Computed values

- TlAgHgSe3 (space group Cm, no. 8): r2SCAN+rVV10 calculated band gap 0.00 eV
- Sr2SiS4 (space group P21/m): G0W0 with spin-orbit coupling calculated band gap 4.88 eV; vs experiment: optical gap 4.35 eV (roughly, the onset of absorption, at an unstated temperature, by diffuse reflectance, on a powder)
- Sc2GeTe4 (space group C2/m): HSE06 calculated band gap 0.80 eV
- FeCrTeO6 (space group P42nm, no. 102): r2SCAN+U calculated band gap 1.67 eV
- C3S2 (space group Cmce, no. 64): optB86b-vdW calculated band gap 1.71 eV
- Ca3CdO4 (space group Cmmm, no. 65): DD-r2SCANH with spin-orbit coupling calculated band gap 5.44 eV
- Rb2LaCl5 (space group Pnma): HSE06 calculated band gap 6.40 eV
- MgZr6O12 (space group R-3): r2SCAN+rVV10 calculated band gap 0.00 eV
- BaMnPF (space group P4/nmm): HSE06 calculated band gap 1.92 eV
- Sr(VO)2(PO4)2 (space group Fdd2, no. 43): r2SCAN+U calculated band gap 1.64 eV
- Ag2BeSiTe4 (space group I-4, no. 82): r2SCANh calculated band gap 1.81 eV
- telluronevskite (Bi3TeSe2) (space group P-3m1): r2SCAN+D4 calculated band gap 0.00 eV
- LiCeF5 (space group I41/a, no. 88): HSE06 calculated band gap 4.51 eV
- Mg2ZnTe3 (space group Cmc21, no. 36): HSE06 calculated band gap 3.02 eV
- CuAu-type CuInS2: HSE06 calculated band gap 1.20 eV; vs experiment: CuInS2 (chalcopyrite): band gap 1.5 eV (direct, rounded value)
- In4SeS5 (space group Pmmn, no. 59): DD-r2SCANH with spin-orbit coupling calculated band gap 1.56 eV
- AlSb (space group F-43m): DD-r2SCANH with spin-orbit coupling calculated band gap 1.69 eV; vs experiment: band gap 1.6 eV (zincblende, 0 K)
- ScIn3S6 (space group I41/amd): HSE06 calculated band gap 1.80 eV
- Sr6HfO8 (space group Fm-3m, no. 225): an optimally tuned hybrid with spin-orbit coupling calculated band gap 6.18 eV
- Mg4As2O9 (space group P-3c1, no. 165): HSE06 calculated band gap 5.55 eV
- Mg4CdSe5 (space group P3m1, no. 156): HSE06 calculated band gap 2.62 eV
- Sm2Tc3Si4 (space group P-1, no. 2): r2SCAN (remark: 4f levels left out) calculated band gap 0.00 eV
- BaMg2Si2O7 (space group C2/c, no. 15): DD-r2SCANH with spin-orbit coupling calculated band gap 8.61 eV
- BiMoO4 (space group Pna21): HSE06 calculated band gap 0.32 eV
- BiTe2Se6 (space group C2/m): vdW-DF-cx calculated band gap 0.00 eV
- ScRh3 (space group Pm-3m, no. 221): r2SCAN calculated band gap 0.00 eV
- Mg2Ti3O8 (space group P63mc, no. 186): DD-RSH-CAM calculated band gap 5.77 eV
- Mg3HgO4 (space group Cm, no. 8): HSE06 calculated band gap 2.17 eV
- Mg2Ge3O8 (space group P4332, no. 212): DD-r2SCANH with spin-orbit coupling calculated band gap 7.10 eV
- AgMg2GaS4 (space group I-42m): HSE06 calculated band gap 3.31 eV
- Cd3SeS2 (space group Cc, no. 9): HSE06 calculated band gap 1.85 eV
- Ca2PbO4 (space group Pbam, no. 55): DD-r2SCANH with spin-orbit coupling calculated band gap 3.61 eV; vs experiment: band gap 2.94 eV (orthorhombic, powder)